Formula & Space group & Case & experiment & Functional & Remark & Result \\
\hline
Ga$_4$NAs$_3$ & Amm2 & point defect Si$_\text{Ga}$ (next to 2 N), 1-in-16 replacement & - & DFT (r2SCAN) & - & lattice constant a 3.964 Å; lattice constant b 7.593 Å; lattice constant c 10.66 Å; mean distance from the doped site to its 2 nearest neighbours 1.742 Å; change in volume per atom 2.278 % \\
Au$_4$Ag$_7$ & P$\bar{6}$m2 & - & - & DFT (r2SCAN) & - & lattice constant a 9.125 Å; lattice constant c 2.814 Å \\
Sr$_2$Pt$_3$Sn & R$\bar{3}$m & point defect Ba$_\text{Sr}$, 1-in-8 replacement & - & DFT (r2SCAN) & - & lattice constant a 5.817 Å; lattice constant c 13.29 Å; mean distance from the doped site to its 16 nearest neighbours 3.401 Å; change in volume per atom 1.012 % \\
copper palladium nitride (PdCu$_3$N) & Pm$\bar{3}$m & point defect Pb$_\text{Pd}$, 1-in-8 replacement & - & DFT (r2SCAN) & - & lattice constant a 3.876 Å; mean distance from the doped site to its 12 nearest neighbours 2.844 Å; change in volume per atom 2.557 % \\
D03-ordered triiron aluminide & - & point defect Ag$_\text{Al}$, with 12.5% silver & - & DFT-PBEsol & - & lattice constant a 5.688 Å; mean distance from the doped site to its 8 nearest neighbours 2.520 Å; change in volume per atom 1.420 % \\
Ca$_5$N$_2$Se$_2$ & C2/m & - & - & hybrid DFT (HSE06) & - & lattice constant a 13.30 Å; lattice constant b 4.725 Å; lattice constant c 7.612 Å; density 3.256 g/cm³; mean distance to the nearest neighbour 2.509 Å; mean distance from Se to its 7 nearest neighbours 2.981 Å \\
Cu$_3$AsSe$_4$ & P$\bar{4}$3m & point defect Sb$_\text{Se}$, 1-in-16 replacement & - & DFT (r2SCAN) & - & lattice constant a 5.580 Å; mean distance from the doped site to its 4 nearest neighbours 2.560 Å; change in volume per atom 1.216 % \\
Ce2Si7 & Cmmm & - & a = 7.089, b = 9.964, c = 4.487 Å (on the paper's own axes) & DFT (r2SCAN) & - & lattice constant a 7.057 Å; lattice constant b 9.910 Å; lattice constant c 4.441 Å \\
germanium(II) telluride (GeTe) & R$\bar{3}$m & - & GeTe (rhombohedral, low-temperature, R3m): density = 6.2 g/cm³ (experimental density) & rVV10 & - & lattice constant a 4.129 Å; lattice constant c 24.41 Å; density 5.535 g/cm³; mean distance to the nearest neighbour 2.813 Å; mean distance from Te to its 3 nearest neighbours 2.813 Å \\
cubic AlTiSr$_2$O$_6$ & Fm-3m, no. 225 & - & - & DFT (r2SCAN) & - & lattice constant a 7.703 Å \\
Ca$_2$Ni$_4$AlSi$_3$ & C222 & point defect Ge$_\text{Si}$ (4-fold site), 1-in-9 replacement & - & DFT (r2SCAN) & - & lattice constant a 5.591 Å; lattice constant b 5.616 Å; lattice constant c 9.775 Å; mean distance from the doped site to its 4 nearest neighbours 2.448 Å; change in volume per atom 0.598 % \\
AuSnSb$_2$ & I$\bar{4}$2d & point defect In$_\text{Sn}$, 1-in-8 replacement & - & DFT (r2SCAN) & - & lattice constant a 6.420 Å; lattice constant c 12.58 Å; mean distance from the doped site to its 4 nearest neighbours 2.854 Å; change in volume per atom -0.118 % \\
TiMo$_2$Mn & F$\bar{4}$3m & point defect Fe$_\text{Mn}$, 1-in-8 replacement & - & DFT (r2SCAN) & - & lattice constant a 6.115 Å; mean distance from the doped site to its 8 nearest neighbours 2.651 Å; change in volume per atom -0.118 % \\
Ti5FeN6 & C2/m & - & - & DFT (r2SCAN) & not the ground state & lattice constant a 5.184 Å; lattice constant b 8.973 Å; lattice constant c 5.185 Å \\
TaMoNiAl & F$\bar{4}$3m & - & - & DFT (r2SCAN) & - & lattice constant a 6.166 Å; density 10.27 g/cm³; mean distance to the nearest neighbour 2.670 Å; shortest distance between two atoms 2.670 Å \\
Ni$_6$AlTe$_2$ & Cm & - & - & DFT (r2SCAN) & - & lattice constant a 5.231 Å; lattice constant b 5.231 Å; lattice constant c 9.782 Å \\
delafossite CuGaO2 & R-3m & Re substituting for Ga, 7.69% Re & - & DFT (r2SCAN) & - & lattice constant a 2.989 Å; lattice constant c 17.18 Å; mean distance from the doped site to its 6 nearest neighbours 2.050 Å; change in volume per atom 1.729 % \\
Ti4Nb3VN8 & Cm & - & - & DFT (r2SCAN) & - & lattice constant a 10.03 Å; lattice constant b 3.015 Å; lattice constant c 10.63 Å \\
Sr2SnO4 & P42/ncm & Hf substituting for Sn, 1 in 4 & - & DFT (r2SCAN) & - & lattice constant a 5.779 Å; lattice constant c 12.54 Å; mean distance from the doped site to its 6 nearest neighbours 2.068 Å; change in volume per atom 0.514 % \\
V5Au & Cmmm & Ag substituting for Au, 1 in 4 & - & DFT (r2SCAN) & - & lattice constant a 4.424 Å; lattice constant b 12.27 Å; lattice constant c 3.058 Å; mean distance from the doped site to its 14 nearest neighbours 2.831 Å; change in volume per atom 0.057 % \\
In$_7$As$_5$Sb$_2$ & C2/m & point defect Sn$_\text{Sb}$, 1-in-4 replacement & - & DFT-PBEsol & - & lattice constant a 7.016 Å; lattice constant b 29.00 Å; lattice constant c 4.019 Å; mean distance from the doped site to its 6 nearest neighbours 3.000 Å; change in volume per atom 0.029 % \\
HfNb$_2$TiO$_8$ & Cmm2 & point defect Bi$_\text{Ti}$, 1-in-4 replacement & - & DFT (r2SCAN) & - & lattice constant a 6.782 Å; lattice constant b 6.794 Å; lattice constant c 6.290 Å; mean distance from the doped site to its 6 nearest neighbours 2.292 Å; change in volume per atom 2.630 % \\
Te$_2$SeO$_7$ & - & Te-site vanadium in a sheet, 1-in-8 replacement & - & hybrid DFT (HSE06) & - & lattice constant a 4.907 Å; lattice constant b 8.868 Å; height between the outermost atoms 9.445 Å; mean distance from the doped site to its 5 nearest neighbours 1.874 Å; change in area per atom 3.180 % \\
RaFAt & P4/nmm & Cl substituting for F, 1 in 8 & - & hybrid DFT (HSE06) & - & lattice constant a 4.872 Å; lattice constant c 8.672 Å; mean distance from the doped site to its 4 nearest neighbours 3.036 Å; change in volume per atom 2.867 % \\